Calculated properties

## MnFeCoNi5 (Pmm2)
DFT-PBEsol results
volume: 10.7 Å³/atom

## MnN2O6 (Pa-3), under uniaxial strain of -1% in the [111] direction
PET-OMat-S (machine-learned potential) results
volume: 13.2 Å³/atom
expt.: unstrained MnN2O6 (Pa-3): volume 11.85 Å³/atom (diffraction)

## Pt2Cu (I4/mmm)
EAM (force field) results
volume: 13.6 Å³/atom

## zinc-blende GaN (F-43m), +2% biaxial strain in the (001) plane
Stillinger-Weber (force field) results
volume: 11.7 Å³/atom
expt.: unstrained GaN (P63mc): volume 11.52 Å³/atom (diffraction)

## ZrSn4S10 (P-3m1), -1.6% biaxial strain parallel to (0001)
vdW-DF results
volume: 25.1 Å³/atom

## Ag3Cd (Pnnm)
DFT-PBE results
volume: 18.8 Å³/atom

## W2Mo2SeS7 (Cm)
PET-OMat-S+D3(BJ) (machine-learned potential) results
volume: 17.8 Å³/atom

## PtAu4 (Immm)
SevenNet-l3i5 (machine-learned potential) results
volume: 17.5 Å³/atom